{"compound": "Bi17Sc6AlO36", "space_group": "P1, triclinic", "method": "r2SCANh", "volume [Å^3/atom]": 15.6}
{"compound": "In8Ir(PF6)7F6", "space_group": "P-1, triclinic", "method": "DFT-r2SCAN", "volume [Å^3/atom]": 15.0}
{"compound": "BaMg4Si3", "space_group": "P4/mmm, tetragonal", "method": "DFT-r2SCAN", "volume [Å^3/atom]": 22.8, "measured": "volume 22.90 Å³/atom (293 K, diffraction)"}
{"compound": "Rb2MnF4", "space_group": "I4/mmm", "method": "r2SCAN+U+rVV10", "volume [Å^3/atom]": 17.4}